DFT results

Crystal & Symmetry & System & measured & Method & Remark & Enthalpy of formation [eV/atom] \\
\hline
RhAuCd4 & P4/mmm & - & - & PET-MAD-S 1.6 (machine-learned potential) & - & -0.09 \\
RhGe (rhodium germanide) & Pnma & - & formation enthalpy = -110 kJ/mol, or -0.59 eV per atom (by direct synthesis calorimetry) & PET-MAD-S 1.6 (machine-learned potential) & - & -0.57 \\
PtRuV2 & Pmmm & superlattice with a 2 + 2 repeat & - & SCAN+rVV10 & doubtful: it includes the strain energy of another functional's geometry & -0.50 \\
LiLa2AuO2TeS & Pm & 2 + 2 superlattice & - & PBEsol & - & -2.18 \\
CrVMoTaC2 & Pm & superlattice with a 2 + 2 repeat & - & r2SCAN & - & -0.33 \\
Cu2NaKSe2 & P-3m1 & - & - & optB88-vdW & - & -0.71 \\
Ta2LuYN4 & P-3m1 & superlattice with a 3 + 3 repeat & - & MACE-MPA-0 (machine-learned potential) & - & -1.57 \\
GaAlPtNiZr8 & P422 & superlattice with a 1 + 1 repeat & - & HSE06 & - & -0.49 \\
SrYLuH8 & Pmm2 & 2 + 2 superlattice & - & PBEsol & - & -0.41 \\
Sr2Ag2Bi2Se3S3 & Pm & 1 + 1 superlattice & - & r2SCAN+D3(BJ) & doubtful: it includes the strain energy of another functional's geometry & -1.02 \\
Pd2Li & Fd-3m & - & - & PBEsol & - & -0.18 \\
Co2Ni & Pnma & - & - & r2SCAN & doubtful: it includes the strain energy of another functional's geometry & -0.01 \\
Cr4BC & P4/nbm & superlattice with a 1 + 1 repeat & - & HSE06 & - & 0.53 \\
AlAgPd2 & P4/mmm & - & - & LDA & doubtful: it includes the strain energy of another functional's geometry & -0.61 \\
Zr2Ti2Ag & Cmme & 2 + 2 superlattice & - & r2SCAN & - & 0.01 \\
Cu4MoNbTi6 & Pmmm & superlattice with a 2 + 2 repeat & - & r2SCAN & doubtful: it relaxed to a cell whose proportions differ from the given one's by over 8% & -0.07 \\
TiCo2Rh & P4/mmm & - & - & PBEsol & - & -0.40 \\
Zn2Mg2SSe3 & Cm & - & - & HSE06 & - & -1.16 \\
AgKCsF5 & Pmmm & superlattice with a 3 + 3 repeat & - & PBEsol & - & -1.97 \\
Rb2ZrI3Br3 & R-3m & 2 + 2 superlattice & - & PET-OMat-S (machine-learned potential) & - & -1.56 \\
Zr4Ag & I4/mmm & - & - & r2SCAN+D3(BJ) & - & -0.04 \\
Al2Ti2PtRh2 & R3m & superlattice with a 1 + 1 repeat & - & MS2 & doubtful: it includes the strain energy of another functional's geometry & -0.91 \\
Cr2As & Fm-3m & - & - & PBEsol & not the ground state & 0.32 \\
TiHfS4 & P-6m2 & superlattice with a 1 + 1 repeat & - & r2SCAN+rVV10 & doubtful: it includes the strain energy of another functional's geometry & -1.50 \\